First-principles data

Crystal & Space group & System & Theory & Volume [Å³ per atom] & measured \\
\hline
Mo2W & Fmmm & - & LDA & 15.2 & - \\
KRbF2 & Fm-3m & - & PET-MAD-S 1.6 (machine-learned potential) & 17.8 & - \\
CuAg & Pm-3m & - & SCAN+rVV10 & 14.1 & - \\
hexagonal delafossite CuYO2 & - & under an applied pressure of 5 GPa & LDA & 14.1 & - \\
Al2B3N5 & R3m & (0001) biaxial strain, ε = -1.5% & PET-MAD-S 1.6 (machine-learned potential) & 7.5 & - \\
InBiSb2S6 & R3m & - & rVV10 & 25.0 & - \\
ZnAgAu2 & Fm-3m & under an applied pressure of 16 GPa & PBEsol & 14.8 & - \\
HgAgNaSiTe4 & I-4 & - & PBEsol & 32.4 & - \\
hcp iron & - & - & r2SCAN-L & 10.0 & Fe (Im-3m): volume 11.78 Å³/atom (diffraction) \\
In3Cu3SiSe8 & P-4 & - & HSE06 & 25.1 & - \\
AuZnSr2Ba2 & P-4m2 & - & r2SCAN & 41.0 & - \\
SnPb2Mg2S5 & R3m & uniaxial strain ∥ [0001]: -1.2% & PBEsol & 22.0 & - \\
MoTa4 & R-3m & - & HSE03 & 17.5 & - \\
Hf3Te2 & I4/mmm & uniaxial strain ∥ [100]: +4.5% & SCAN+rVV10 & 24.9 & - \\
Cr3Ta4 & P6/mmm & uniaxial strain ∥ [0001]: +1.2% & HISS+SOC & 15.3 & - \\
HgCu4 & I4/m & -2% uniaxial strain along [110] & PBEsol & 13.0 & - \\
AlCsS2 & C2/c & uniaxial strain ∥ [010]: +2.4% & r2SCAN & 31.7 & - \\
Ga4Sb3As & R3m & - & r2SCAN & 27.3 & - \\
GaTiCa & P4/nmm & - & vdW-DF3-opt2 & 22.4 & - \\
Al2GaBN4 & I-42m & under an applied pressure of 9 GPa & rMS-RPBEl & 9.2 & - \\
TaAgCl6 & R-3 & - & PET-OMAD-S (machine-learned potential) & 24.2 & - \\
Al4Se3S2 & C2/m & - & r2SCAN+SOC & 19.6 & - \\
magnesium tungstate (MgWO4) & C2/c & - & LDA & 11.2 & MgWO4 (P2/c): volume 11.00 Å³/atom (diffraction) \\
Hf2S3Se & Pm & (100) biaxial strain, ε = -1.5% & HSE06+D3 & 22.9 & - \\
zirconium germanate (ZrGeO4) & I4_1/a & (100) biaxial strain, ε = -0.8% & rigid-ion Morse (force field) & 10.4 & unstrained ZrGeO4 (I41/a): volume 10.41 Å³/atom (diffraction) \\
Cu8WCr & P2/m & - & HSE06 & 12.4 & - \\
InIrNbLi & F-43m & - & BLYP & 16.8 & - \\
CoPdSi2 & P2_1 & - & MACE-MPA-0 (machine-learned potential) & 12.4 & - \\
Au2LiNaF8 & C2/m & (001) biaxial strain, ε = +3.6% & WC & 14.4 & - \\
SrVF6 & R-3m & -1% biaxial strain in the (11-20) plane & HSE06 & 12.9 & - \\
Al2InAs3 & Imm2 & - & PBEsol & 24.5 & - \\
Al4AsSb3 & P3m1 & - & PBEsol & 27.5 & - \\